Mg3Zn3S2Se3Te (Pm, monoclinic) was studied in MACE-MPA-0 (machine-learned potential), where its bulk elastic modulus equals 49 GPa.
Within vdW-DF-cx, CdI2-type magnesium diiodide is found to have a bulk elastic modulus of 19 GPa.
In experiments on TiNbAlC (alloy, P63/mmc), the bulk modulus is 183 GPa (synchrotron XRD in diamond anvil cell). Within MACE-MPA-0 (machine-learned potential), TiNbAlC (P-6m2) is found to have a bulk elastic modulus of 151 GPa.
Within PET-MAD-S 1.6 (machine-learned potential), ordered Ta0.5Nb0.5Te4 (P422, tetragonal) is found to have a bulk elastic modulus of 29 GPa.
AgAuNi4Sn4 (Pm, monoclinic) was studied in MACE-MPA-0 (machine-learned potential), where its bulk elastic modulus equals 106 GPa.
Ga3Al3As2PSb3 (P31m, trigonal) was studied in PBE+D3(BJ), where its bulk elastic modulus equals 62 GPa.
Within SevenNet-0+D3(BJ) (machine-learned potential), Bi4S4ICl3 (Pm, monoclinic) is found to have a bulk elastic modulus of 23 GPa.
In experiments on GaN (P63mc), the bulk modulus is 188 GPa (hexagonal). wurtzite gallium mononitride was studied in MACE-MPA-0 (machine-learned potential), where its bulk elastic modulus equals 155 GPa.
Mg2Hg2Se3S (Fmm2, orthorhombic) was studied in PBEsol, where its bulk elastic modulus equals 51 GPa.
NiCu6 (C2/m, monoclinic) was studied in PET-OMat-S (machine-learned potential), where its bulk elastic modulus equals 153 GPa.
Within PBE, Ga7As4Sb3 (R3, rhombohedral) is found to have a bulk elastic modulus of 52 GPa.
As measured, CdS (P63mc) has a bulk modulus of 64.3 GPa. hawleyite (cadmium monosulfide) was studied in PBEsol, where its bulk elastic modulus equals 61 GPa.
SnSiGe2O8 (Imm2) was studied in PBEsol, where its bulk elastic modulus equals 229 GPa.
Experimentally, Pd (Fm-3m) has a bulk modulus of 184 GPa (fcc). Within PBEsol, palladium (Fm-3m, cubic) is found to have a bulk elastic modulus of 205 GPa.
Within EAM (force field), W2Mo5 (C2/m) is found to have a bulk elastic modulus of 293 GPa.
In2CTe (R3m) was studied in PET-OMat-S (machine-learned potential), where its bulk elastic modulus equals 44 GPa.
ScSbSeTe2 (R3m, rhombohedral) was studied in LDA, where its bulk elastic modulus equals 40 GPa.
Within SevenNet-l3i5 (machine-learned potential), ZrTiN (Cmmm, orthorhombic) is found to have a bulk elastic modulus of 185 GPa.
Within PBEsol, In6P3SbAs2 (P31m, trigonal) is found to have a bulk elastic modulus of 57 GPa.
ordered Sn0.4Ge0.6 (Cm, monoclinic) was studied in PET-OMat-S (machine-learned potential), where its bulk elastic modulus equals 45 GPa.
ordered In0.8Al0.2As (R3m, rhombohedral) was studied in PBE, where its bulk elastic modulus equals 51 GPa.
Ba6SiGeO10 (I-42m, tetragonal) was studied in SevenNet-l3i5 (machine-learned potential), where its bulk elastic modulus equals 68 GPa.
InGa3Al2P6 (C2, monoclinic) was studied in GFN1-xTB (tight binding), where its bulk elastic modulus equals 71 GPa.
Within PET-OMAD-S (machine-learned potential), Zn3CdTe3Se (R3m) is found to have a bulk elastic modulus of 49 GPa.
Y2PBr2Cl (P4/mmm, tetragonal) was studied in MACE-MPA-0 (machine-learned potential), where its bulk elastic modulus equals 49 GPa.
Within PET-OMAD-S (machine-learned potential), Sn2SiGe3N8 (Pm) is found to have a bulk elastic modulus of 158 GPa.
Within GFN1-xTB (tight binding), ordered Ta0.5Nb0.5W6 (Cmmm, orthorhombic) is found to have a bulk elastic modulus of 300 GPa.
PdNi (C2/m) was studied in EAM (force field), where its bulk elastic modulus equals 155 GPa.
PtPdGeSi (Pmc21, orthorhombic) was studied in PBE, where its bulk elastic modulus equals 142 GPa.
Within PET-OMat-S (machine-learned potential), ZnCd3Te4 (P-43m) is found to have a bulk elastic modulus of 36 GPa.
Within SevenNet-0 (machine-learned potential), NaBiSeTe (R3m) is found to have a bulk elastic modulus of 29 GPa.
CdMgAl2Ga2O8 (Imm2, orthorhombic) was studied in SevenNet-0 (machine-learned potential), where its bulk elastic modulus equals 166 GPa.